Computed values

- ordered Zr0.5Ti0.5S3 (#6), [010]–[001] shear strain: +3.6%: HLE17 computed band gap 0.98 eV
- RbS2Y (#194): PET-OMat-S (machine-learned potential) mean lattice thermal conductivity at 300 K 3.506 W/(m K), lattice thermal conductivity across the c axis at 300 K 4.306 W/(m K), lattice thermal conductivity along the c axis at 300 K 1.906 W/(m K), mean lattice thermal conductivity at 300 K with a single isotope of each element 3.533 W/(m K)
- GeMgRb2Te4 (#121), +1.6% (100) biaxial strain, out-of-plane dimension fixed: GGA-PBEsol (remark: doubtful) static dielectric constant 10.0
- ordered CsPbI2Cl0.5Br0.5 (#38): BEEF-vdW computed band gap 1.87 eV
- BaCdOPo (P63mc): DD-RSH-CAM (remark: doubtful: the k-mesh, or the interpolation on it, may be too coarse) computed band gap 1.59 eV
- AlRu2Sc2 (#71), (001) biaxial strain, ε = +1.6%: HSE lowest optical phonon at the zone centre (negative if imaginary) 109.2 cm⁻¹
- epsilon-Mn4N, +1.5% [001] uniaxial strain, lateral dimensions fixed: HSE (remark: without LO-TO splitting) highest zone-center phonon frequency 549 cm-1
- ordered Ta4AlSi0.5Ge0.5 (#89): r²SCAN volume 16.7 Å³/atom
- AuS2V (#166): r²SCAN elastic Debye temperature 328.9 K
- ordered W0.75Mo0.25SO (#6), -1% strain applied along the [100] axis: BEEF-vdW computed band gap 0.90 eV
- InSn2Te3 (#164): WC density of states within about 0.2 eV of the Fermi level 0.403 states/eV per atom
- AlKS2 (#40): WC volume 29.4 Å³/atom
- GeSi10C (P3m1): r²SCAN lowest optical phonon at the zone centre (negative if imaginary) 69.84 cm⁻¹
- CsClF6 (R-3m), -2% uniaxial strain along [11-20]: DFT-LDA energy relative to the unstrained cell 0.251 meV/atom, uniaxial stress, positive in tension -0.208 GPa
- ordered In0.5Al0.5P (#115), (100) biaxial strain, ε = -3%: r²SCAN (remark: without LO-TO splitting) highest zone-center phonon frequency 450 cm-1
- Ca2MgN2 (#12), (001) biaxial strain, ε = +1%: MACE-MPA-0 (machine-learned potential) volume 17.7 Å³/atom
- KBe4As3 (P4/mmm): GGA-PBEsol elastic Debye temperature 372.1 K
- GaInS3 (#36), -2% strain applied along the [100] axis: r2SCAN+D3(BJ)-ATM computed smallest direct gap 2.480 eV; vs expt.: unstrained GaInS3 (P61): band gap = 2.73 eV (imaging spectroscopic ellipsometry)
- Al2InN4Y (#82), (001) biaxial strain, ε = +3%: GGA-PBEsol volume 13.2 Å³/atom
- Cl6InSeTl (#82), -2.4% strain applied along the [001] axis: GGA-PBEsol (remark: without LO-TO splitting) highest zone-center phonon frequency 292 cm-1
- Bi2CaCs2Mg (#115): r²SCAN lowest optical phonon at the zone centre (negative if imaginary) 43.79 cm⁻¹, mean lattice thermal conductivity at 300 K 1.359 W/(m K), lattice thermal conductivity across the c axis at 300 K 1.687 W/(m K), lattice thermal conductivity along the c axis at 300 K 0.701 W/(m K), mean lattice thermal conductivity at 300 K with a single isotope of each element 1.369 W/(m K)
- Ba2Li2S5Zr (#12), (001) biaxial strain, ε = +0.5%: r²SCAN energy relative to the unstrained cell 0.371 meV/atom, mean in-plane stress, positive in tension 0.504 GPa
- ordered CdSn0.5Si0.5P2 (#82): r²SCAN lowest optical phonon at the zone centre (negative if imaginary) 63.94 cm⁻¹, mean electronic relative permittivity 10.10, long-wavelength refractive index (mean over directions) 3.179
- wurtzite-stannite Ag2S4SiZn: GGA-PBEsol lowest optical phonon at the zone centre (negative if imaginary) 36.20 cm⁻¹, mean electronic relative permittivity 6.811, long-wavelength refractive index (mean over directions) 2.610